Ba2PbSnO6 [P4/mmm] by MACE-MPA-0 (machine-learned potential) => formation energy per atom -2.07 eV per atom
indium nitride (InN) [Fm3̄m, no. 225], fixed PrN cell by DFT-PBE (remark: doubtful) => DOS within ~0.2 eV of EF 0.210 states/eV per atom
N₃NbTa₂ [P6̄, no. 174] by LAK => mean atomic volume 11.7 Å^3/atom
GeKNiO₄ [Cc, no. 9] by PBE+U => lattice constant a 5.337 Å, b 9.237 Å, cell length c 9.317 Å, conventional unit cell angle β 90.00 degrees
2H-tin disulfide [P3̄m1, no. 164], +4.5% shear, axes [112̄0] and [11̄00] by PBE0 => calculated direct gap Eg,dir 3.155 eV; vs measured: unstrained SnS2 (CdI2 type, P-3m1): smallest direct gap 2.88 eV (single crystal, forbidden direct transitions, optical absorption)
cesium strontium chloride (CsSrCl₃) [Cm, no. 8], uniaxially strained by -1.5% along [100] by PBE0@PBE => calculated direct gap Eg,dir 7.343 eV
Al₃In₂P₅ [Imm2, no. 44], (100) in-plane biaxial strain of -2% by GFN1-xTB (tight binding) => mean atomic volume 22.7 Å^3/atom
O₇Sc₂Ti₂ [C2/m, no. 12], (010)-plane biaxial strain: +1.5%, cell clamped out of plane by DFT-r2SCAN => average nearest-neighbor distance 1.891 Å, shortest Sc–neighbor distance in the first coordination shell 2.077 Å, first-shell Sc bond distance (max.) 2.201 Å
CdS₅TeZn₅ [P3m1, no. 156] by MACE-MPA-0 (machine-learned potential) => mean atomic volume 22.3 Å^3/atom
GaAlO3 [R3c] by DFT-PBE => mean atomic volume 9.4 Å^3/atom
NaOSbSe [R3m, no. 160] by WC => mean atomic volume 19.5 Å^3/atom
BiCdSbTe₄, two-dimensional structure, fixed MnBiSbTe₄ cell by DFT-PBE => electron affinity 4.23 eV
Ir3Pb [Pm-3m] by AM05 (remark: without LO-TO splitting) => maximum zone-center phonon frequency (no LO-TO splitting) 173 1/cm
Eu5Cd2Zn3 [P4/mmm] by PBE+U => formation energy per atom -0.27 eV per atom
CoFe2O4 [Fd-3m], +1.5% biaxial strain in the (001) plane by LAK => largest local spin magnetic moment μ_spin 4.168 μ_B
MnP-type IrSi [Pnma] by DFT-PBEsol => mean atomic volume 14.0 Å^3/atom; vs measured: volume 13.99 Å³/atom (diffraction)
InGa3Al2N6 [Cm] by MACE-MPA-0 (machine-learned potential) => K0 162 GPa
CuS₂Sc [P3m1, no. 156], at a pressure of 6 GPa by DFT-PBE => static dielectric constant κ 18.8
Cu₂O₄Zn [I4₁/amd, no. 141] by MACE-MPA-0 (machine-learned potential) (remark: without LO-TO splitting) => maximum zone-center phonon frequency (no LO-TO splitting) 615 1/cm
CdMgTe₄Zn₂ [Pm, no. 6] by rSCAN (remark: doubtful: it includes the strain energy of another functional's geometry) => formation energy per atom -0.66 eV per atom
Co₂NbPt [P4/mmm, no. 123], uniaxially strained by -1% along [110] by DFT-PBEsol => magnetic moment 0.18 μ_B/atom
CGe₃Si₄ [P4̄3m, no. 215], (111)-plane biaxial strain: +3%, cell clamped out of plane by DFT-PBE (remark: doubtful) => DOS within ~0.2 eV of EF 0.060 states/eV per atom
Pb3WS6 [Fm-3m], on the lattice of Ba3WS6 by DFT-PBE => average nearest-neighbor distance 2.719 Å, d_avg (Pb site to first-shell neighbours) 3.579 Å
MoN₂Zr [P6̄m2, no. 187] by PET-OMat-S (machine-learned potential) => mean atomic volume 10.9 Å^3/atom